Simulation summary

Sb2S in Cmce, at 2 GPa
functional: DFT-PBEsol
lattice constant a: 3.794 Å
lattice constant b: 13.52 Å
lattice constant c: 11.06 Å
density: 6.450 g/cm³
mean distance to the nearest neighbour: 2.647 Å
shortest distance from Sb to its first shell of neighbours: 2.512 Å

La2ScFeO6 in P4/mmm
functional: DFT-PBE
net moment: 0.24 μB/atom

ZrAuPb2 in P4/nmm
functional: vdW-DF-cx
calculated band gap: 0.00 eV

Li4CaN2 in I4_1/amd
functional: DFT-PBE
calculated band gap: 1.41 eV

Cd3SnSe2Te2 in Pmmm
functional: PET-MAD-S 1.6 (machine-learned potential)
energy of formation: -0.46 eV/atom

Pb2SSe in P4/mmm, -1.2% biaxial strain in the (110) plane
functional: PBEsol+SOC
volume: 26.3 Å³/atom

Ba2ZrSnO6 in P4/mmm
functional: WC
calculated band gap: 2.35 eV
experiment: BaZr0.5Sn0.5O3 (alloy, Pm-3m): band gap = 4.2 eV (UV-vis diffuse reflectance at room temperature)

CdZnSc4O8 in F-43m
functional: DFT-PBEsol
energy of formation: -2.95 eV/atom

Ag6ZnIn in P4/mmm
functional: DFT-PBE
volume: 18.0 Å³/atom

CuPt-ordered Ga2AsSb in R3m
functional: PET-OMAD-S (machine-learned potential)
remark: without LO-TO splitting
top optical phonon: 244 cm-1

Pb4SSe3 in P4/mmm
functional: DFT-PBE
volume: 29.2 Å³/atom

Ga7PAs6 in R3
functional: PBE0
calculated smallest direct gap: 2.276 eV